Simulation summary

Crystal  Space group  System  Functional  Remark  Result  measured
niobium monoarsenide  #109  -  DFT (LDA)  -  volume 16.8 Å³ per atom  volume 17.39 Å³/atom (diffraction)
Ta2CSi  #166  -  DFT (PBEsol)  -  volume 13.8 Å³ per atom  -
ordered CdS0.625Se0.375  #156  -  vdW-DF-cx  doubtful: it includes the strain energy of another functional's geometry  energy of formation -0.65 eV per atom  -
SnSeO4  #62  -  DFT (PBEsol)  -  mean electron mass 0.93 electron masses  -
B2 PtHf  #221  -  DFT (r2SCAN)  -  density of states within about 0.4 eV of the Fermi level 0.773 states/eV per atom  -
Pt3Fe  Pm-3m  on the lattice of Ni3Fe  MACE-MPA-0 (machine-learned potential)  -  longitudinal speed of sound in a polycrystal 7.533 km/s; transverse speed of sound in a polycrystal 3.809 km/s; elastic Debye temperature 568.9 K  -
Co2AgPd  #187  -  DFT (PBEsol)  -  net moment 0.98 μB per atom  -
spinel nickel orthogermanate  -  (001) plane strained biaxially by +1.5%, remaining dimensions unchanged  mBJ  -  net moment 0.57 μB per atom  -
lithium niobate-type zinc metagermanate  -  (10-10) biaxial strain, ε = +2%  rigid-ion Morse (force field)  -  energy relative to the unstrained cell 10.03 meV/atom; mean in-plane stress, positive in tension 8.224 GPa  -
Sr3ZrTi2O9  #164  uniaxial [0001] strain of +1.5%  DFT (LDA)  -  hole mass (harmonic mean over directions) 1.151 m_e; energy relative to the unstrained cell 1.886 meV/atom; uniaxial stress, positive in tension 3.446 GPa  -
Sn2Ge5Si5  #156  uniaxial [11-20] strain of +2%  DFT (PBE)  -  energy relative to the unstrained cell 3.283 meV/atom; uniaxial stress, positive in tension 2.155 GPa  -
GeSi2  C2/m  +1.5% uniaxial strain along [100]  DFT (PBE)  -  longest distance from Si to its first shell of neighbours 2.450 Å; mean transverse strain -0.313 %  -
Sn5Si2C3  #8  -  LAK  doubtful: it includes the strain energy of another functional's geometry  energy of formation 0.90 eV per atom  -
MgZnSi2O6  #146  -  DFT (PBEsol)  -  volume 8.9 Å³ per atom  -
tetragonal bismuth(III) oxybromide  #129  +1.5% [100] uniaxial strain, lateral dimensions fixed  DFT (LDA)  -  calculated smallest direct gap 2.128 eV  unstrained BiOBr (P4/nmm): smallest direct gap 3.0 eV (293 K, optical absorption)
AuGaS2  #156  in the AuInS2 lattice  DFT (r2SCAN)  -  density of states within about 0.2 eV of the Fermi level 0.230 states/eV per atom; mean Fermi velocity 3.714 10⁵ m/s  -